Computed values

1. cubic boron arsenide(110) surface, 5.1 Å film: HSE03 work function 5.8 eV
2. orthorhombic Ag2 Sr1(110) surface (space group Imma), 4.1 Å film: PBE work function 3.0 eV
3. FeGa3 (space group P42/mnm), (001) surface, 9.9 Å film: PBEsol (remark: doubtful) work function 4.6 eV
4. bcc tungsten(111) surface, 10.1 Å film: RPBE work function 4.0 eV; vs experiment: work function = 4.44 eV (single crystal, (111) face, recommended from several methods)
5. WC-type niobium mononitride(112̄0) surface, 8.8 Å film: PW91 work function 3.7 eV; vs experiment: NbN (phase not stated): work function = 3.92 eV
6. B2 RuTi(110) surface, 6.5 Å film: PBEsol work function 4.7 eV
7. Fe1 Ti1, slab model of the (110) surface, about 12 Å thick, with Zn for the outermost Fe: PBEsol work function 4.8 eV
8. hexagonal Ga1 Ti2(101̄0) surface (space group P6₃/mmc), 3.9 Å film: PBEsol work function 4.0 eV
9. bct indium(110) surface, 21.9 Å film: PBEsol work function 4.0 eV; vs experiment: In (I4/mmm): work function = 4.1 eV
10. tetragonal dinickel boride (Ni₂B) (space group I4/mcm), (100)-oriented surface, 7.5 Å film: PBEsol work function 4.2 eV
11. hafnium ditelluride (HfTe₂), two-dimensional structure: PBE (remark: doubtful) work function 4.7 eV
12. tetragonal Mg1 Pb1(110) surface (space group P4/mmm), 7.8 Å film: LDA work function 4.1 eV
13. monoclinic C3 N3 Nb4 V2(100) surface (space group C2/m), 13.7 Å film: PBE work function 3.9 eV
14. cubic lanthanum hexaboride (LaB₆) (space group Pm3̄m), (110)-oriented surface, 11.7 Å film: r2SCAN+D3(BJ) work function 5.0 eV; vs experiment: work function = 2.5 eV (single crystal, (110) face)
15. trigonal Hf1 Se1 Te1 (space group P3m1), two-dimensional structure, 4 layers: LDA (remark: doubtful) work function 5.1 eV
16. δ′-dititanium nitride(001) surface (space group I4₁/amd), 11.0 Å film: rev-vdW-DF2 work function 3.7 eV
17. gadolinium mononitride (GdN), slab model of the (001) surface, about 12 Å thick: LDA work function 3.1 eV
18. hcp Hf (space group P63/mmc), (11-20) surface, 4.8 Å film: PBE work function 3.4 eV; vs experiment: Hf (P63/mmc): work function = 3.53 eV (Richardson plot, bulk metal, thermionic emission)
19. orthorhombic Ge1 Si1 W1(100) surface (space group Ibam), 4.0 Å film: PBEsol work function 4.8 eV
20. orthorhombic Ni1 Pd1 Si2(100) surface (space group Pmn2₁), 10.2 Å film: r²SCAN work function 4.7 eV
21. C54 titanium disilicide(001) surface (space group Fddd), 10.7 Å film: LDA work function 3.9 eV; vs experiment: TiSi2 (Fddd): work function = 3.95 eV
22. Hf1 Se1 Te3 Ti1, two-dimensional structure: AM05 work function 4.8 eV
23. orthorhombic iridium(III) selenide (Ir₂Se₃) (space group Pbcn), (010)-oriented surface, 9.5 Å film: PBEsol work function 5.1 eV
24. monoclinic Pb6 S5 Se1(100) surface (space group C2/m), 6.4 Å film: PBE (remark: doubtful) work function 4.3 eV
25. B2 CuZn(110) surface, 10.3 Å film: PBE+D3(BJ) work function 4.7 eV
26. Pb2SnSe3 (space group P-3m1), (11-20) surface, 10.7 Å film: LDA (remark: doubtful) work function 4.5 eV
27. rhombohedral carbon (C) (space group R3̄m), two-dimensional structure, 1 layer: LDA (remark: doubtful) work function 4.6 eV; vs experiment: C (graphene, P63/mmc): work function = 4.39 eV (monolayer, threshold X-PEEM)
28. NbC, (110) film, about 13 Å thick: RPBE work function 3.7 eV
29. trigonal Cr1 Mo2 N4 V1(112̄0) surface (space group P3̄m1), 7.0 Å film: PBE (remark: doubtful) work function 4.0 eV
30. bcc Fe (space group Im-3m), (110) surface, 4.0 Å film: PBE work function 4.8 eV; vs experiment: work function = 5.12 eV ((110) face)
31. tetragonal C2 Nb1 Ta1(110) surface (space group P4/mmm), 4.4 Å film: PBEsol work function 3.4 eV
32. hexagonal Pb1 Ti3(0001) surface (space group P6₃/mmc), 7.1 Å film: PBEsol work function 4.2 eV